Computed values

formula & space group & system & experiment & functional & result \\
\hline
rock-salt TiN & - & - & - & PBEsol & density of states at the Fermi level 0.405 states/eV per atom; mean Fermi velocity 7.391 10⁵ m/s \\
SrFeO2 & P4/mmm & - & ordered moment 3.6 μB (for Fe, 10 K, neutron powder diffraction) & PBE & density of states at the Fermi level 0.840 states/eV per atom; mean Fermi velocity 1.705 10⁵ m/s; spin polarisation near the Fermi level -99.78 %; largest spin moment on one atom 3.524 μB \\
CoFe & Cmm2 & +4.5% biaxial strain in the (010) plane & unstrained Fe0.5Co0.5 (alloy): ordered moment 2.9 μB (for Fe, neutron diffraction) & r2SCAN & density of states at the Fermi level 0.671 states/eV per atom; spin polarisation near the Fermi level -57.71 %; largest spin moment on one atom 2.832 μB \\
rock-salt ZrC & Fm-3m & - & - & PBEsol & density of states at the Fermi level 0.151 states/eV per atom; mean Fermi velocity 5.473 10⁵ m/s \\
HfTiN2 & P4/mmm & - & - & RPBE & density of states at the Fermi level 0.429 states/eV per atom; mean Fermi velocity 7.171 10⁵ m/s \\
WMn & Cmmm & - & - & LAK & density of states at the Fermi level 0.774 states/eV per atom; mean Fermi velocity 4.708 10⁵ m/s; spin polarisation near the Fermi level -14.00 %; largest spin moment on one atom 2.961 μB \\
TlInAsBr & Fmmm & under biaxial strain of +2% in the (100) plane, other dimensions fixed & - & PBEsol & density of states at the Fermi level 0.180 states/eV per atom; energy relative to the unstrained cell 2.400 meV/atom; mean in-plane stress, positive in tension 0.901 GPa \\
Mg7La & P4/mmm & - & - & PBE+SOC & density of states at the Fermi level 0.537 states/eV per atom \\